Computed values

At the DFT (PBEsol) level, the (110) surface of TiTaMoIr (F-43m) (6.6 Å film) shows a mean density of states in a window of roughly ±0.2 eV centred on E$_{F}$ of 0.912 states/eV per atom.
At the rev-vdW-DF2 level, a (100)-oriented surface of Ba-Pt-Ga compound BaPtGa (P4/nmm) (4.6 Å film) (remark: doubtful) shows a mean density of states in a window of roughly ±0.2 eV centred on E$_{F}$ of 0.635 states/eV per atom.
According to HSE06 hybrid DFT, ordered Ba$_{0.5}$Sr$_{1.5}$Cu (C2/m) has a mean density of states in a window of roughly ±0.4 eV centred on E$_{F}$ of 0.722 states/eV per atom.
At the HSE06 hybrid DFT level, Sn substituting for Bi in Sr2LuBiO6 (R-3) (1 in 4) shows a calculated largest eigenvalue gap in the neighborhood of the Fermi level of 3.190 eV, a calculated energy separation between the highest filled and lowest empty states of 0.000 eV, a total spin magnetic moment of the cell of 1 Bohr magnetons and a largest local magnetic moment (spin contribution) of 0.115 Bohr magnetons.
According to TM, a neutral vacancy on the phosphorus sublattice (VP) in barium palladium copper phosphide BaPdCu$_{5}$P$_{2}$ (P4/mmm) (36-atom cell) has a mean density of states in a window of roughly ±0.4 eV centred on E$_{F}$ of 0.351 states/eV per atom.
At the DFT-LDA level, Ge$_{2}$SiN$_{4}$ (R3m) shows a calculated VBM–CBM gap of 1.85 eV.
Measurements on bulk Nb3Se4 (Nb3Te4 type, P63/m) find a band gap of 0 eV (a metal, no gap). At the MS0 level, the (0001) surface of Nb3Se4 (P63/m) (6.9 Å film) shows a calculated VBM–CBM gap of 0.00 eV.
At the AM05 level, a neutral carbon interstitial defect ($\mathrm{C_{i}}$) in hafnium tantalum niobium nitride HfTa$_{2}$Nb$_{3}$N$_{6}$ (P$\bar{6}$m2) (48-atom cell) shows a mean density of states in a window of roughly ±0.4 eV centred on E$_{F}$ of 0.241 states/eV per atom.
At the DFT (PBEsol) level, cobalt substituting for palladium (CoPd) in Pd-Au compound PdAu$_{3}$ (P6$_{3}$/mmc) (1 in 6) shows a mean density of states in a window of roughly ±0.4 eV centred on E$_{F}$ of 0.517 states/eV per atom, a spin polarization near the Fermi level of -33.01 %, a total spin magnetic moment of the cell of 2.021 Bohr magnetons and a largest local magnetic moment (spin contribution) of 1.931 Bohr magnetons.
At the r2SCAN+SOC level, ordered Ta$_{0.5}$Nb$_{0.5}$W$_{2}$ (P$\bar{3}$m1) (remark: doubtful: it includes the strain energy of another functional's geometry) shows an E$_{f}$ of -0.07 eV atom⁻¹.
At the r2SCAN meta-GGA level, hafnium substituting for zirconium (HfZr) in Zr$_{2}$Ni$_{2}$GeSb (Fdd2) (1 in 8) shows an a-axis lattice constant of 8.470 Å, a b lattice parameter of 8.477 Å, a lattice constant c of 11.94 Å, an avg. dopant–NN distance (10 neighbors) of 2.820 Å and a change in cell volume per atom of -0.233 %.
According to rev-vdW-DF2, the zirconium titanium tin telluride ZrTiSn$_{2}$Te$_{8}$ (Cm) has an E$_{f}$ of -0.47 eV atom⁻¹.
At the DFT (PBEsol) level, a neutral native silicon interstitial ($\mathrm{Si_{i}}$) in barium magnesium platinum silicide BaMg$_{2}$PtSi (I4mm) (25-atom cell) (remark: doubtful: the average over energy may be far from the value at the Fermi level itself, and can even change the other way) shows a mean density of states in a window of roughly ±0.4 eV centred on E$_{F}$ of 0.419 states/eV per atom.
At the HSE06 hybrid DFT level, the Zr-Mo-Rh compound Zr$_{3}$MoRh$_{2}$ (P4/mmm) shows a mean density of states in a window of roughly ±0.4 eV centred on E$_{F}$ of 0.484 states/eV per atom.
At the DFT (PBEsol) level, a neutral vacancy on the zirconium sublattice (VZr) (site 2 of 2) in Zr-Pd-In compound Zr$_{3}$Pd$_{12}$In (P4/mmm) (32-atom cell, from the pure elements) shows an E$_{f}$ of 5.38 eV.
At the r2SCAN meta-GGA level, LaBiO2Se (P21/m) shows a m$_{e}$* of 0.83 m₀.
According to HSE06 hybrid DFT, Pb$_{6}$Te$_{3}$Se$_{2}$S (Pmm2) (remark: doubtful: the cell and its end members may not have kept one structure) has a formation energy referenced to the Pmmm phases of Pb$_{2}$TeSe and Pb$_{2}$TeS of 2.402 meV atom⁻¹.
According to r2SCAN meta-GGA, zirconium substituting for tantalum (ZrTa) in D022 TaAl$_{3}$ (I4/mmm) (1 in 9) has an a-axis lattice constant of 3.845 Å, a lattice constant c of 8.558 Å, an avg. dopant–NN distance (12 neighbors) of 2.846 Å and a change in cell volume per atom of 1.142 %.
At the r2SCAN meta-GGA level, a neutral vacancy on the germanium sublattice (VGe) in CsGeBrI$_{2}$ (P1) (30-atom cell) shows a calculated largest eigenvalue gap in the neighborhood of the Fermi level of 1.562 eV and a calculated energy separation between the highest filled and lowest empty states of 0.124 eV.
According to TM, lead substituting for copper (PbCu) (site 2 of 2) in monoclinic Cu$_{2}$SnS$_{3}$ (1 in 12) (remark: doubtful: it includes the strain energy of another functional's geometry) has a substitutional energy of 0.98 eV.
At the r2SCAN meta-GGA level, a (100)-oriented slab of iridium oxide IrO$_{2}$ (about 9 Å thick) shows a vacuum work function of 6.47 eV.
At the DFT-LDA level, the La-Au-Al-Ga compound LaAuAl$_{5}$Ga (P4mm) shows a mean density of states in a window of roughly ±0.4 eV centred on E$_{F}$ of 0.295 states/eV per atom.
Experiment gives U2SbN2 (I4/mmm) a volume of 18.67 Å³/atom (diffraction). At the DFT (PBEsol) level, U$_{2}$SbN$_{2}$ (P$\bar{3}$m1) shows a volume of 18.0 Å³/atom.
At the DFT (PBEsol) level, the (010) Ag$_{3}$SeF$_{2}$ surface (Immm) (5.2 Å film) shows a mean density of states in a window of roughly ±0.2 eV centred on E$_{F}$ of 0.250 states/eV per atom.
At the r2SCAN+rVV10 level, a neutral Ge vacancy in Mn2CuGe (P4/mmm) (32-atom cell, from the pure elements) shows an E$_{f}$ of 2.38 eV.
According to DFT (PBEsol), a neutral boron interstitial defect ($\mathrm{B_{i}}$) in Ni-Al compound Ni$_{7}$Al (Fm$\bar{3}$m) (32-atom cell, Al-rich) (remark: doubtful: the cell's symmetry or starting geometry may have kept it from a lower structure) has an E$_{f}$ of 0.57 eV.
At the DFT-LDA level, a neutral vacancy on the yttrium sublattice (VY) (site 3 of 3) in yttrium selenide Y$_{2}$Se$_{3}$ (C2/m) (30-atom cell) shows a total spin magnetic moment of the cell of 1 Bohr magnetons and a largest local magnetic moment (spin contribution) of 0.547 Bohr magnetons.
At the HSE06 hybrid DFT level, a (001)-oriented surface of scandium nickel silicide Sc$_{2}$Ni$_{6}$Si (C2/m) (10.7 Å film) shows a vacuum work function of 4.39 eV.
According to r2SCAN meta-GGA, SrCoTeO5 (C2/c) has an E$_{f}$ of -1.77 eV atom⁻¹.
At the SevenNet-0 (machine-learned potential) level, a neutral vacancy on the calcium sublattice (VCa) (next to 3 Al and 4 Si) in calcium aluminum silicide Ca$_{4}$Al$_{3}$Si (Pmm2) (32-atom cell, from the pure elements) shows an E$_{f}$ of 1.97 eV.
At the r2SCAN meta-GGA level, a (001)-oriented surface of Hf-Ag compound HfAg (P4/nmm) (6.5 Å film) shows a vacuum work function of 4.09 eV.
At the r2SCAN+SOC level, a neutral ruthenium-on-tin antisite (RuSn) in Ti-Ru-Ir-Sn compound TiRuIrSn (I$\bar{4}$m2) (32-atom cell) shows a mean density of states in a window of roughly ±0.4 eV centred on E$_{F}$ of 0.364 states/eV per atom.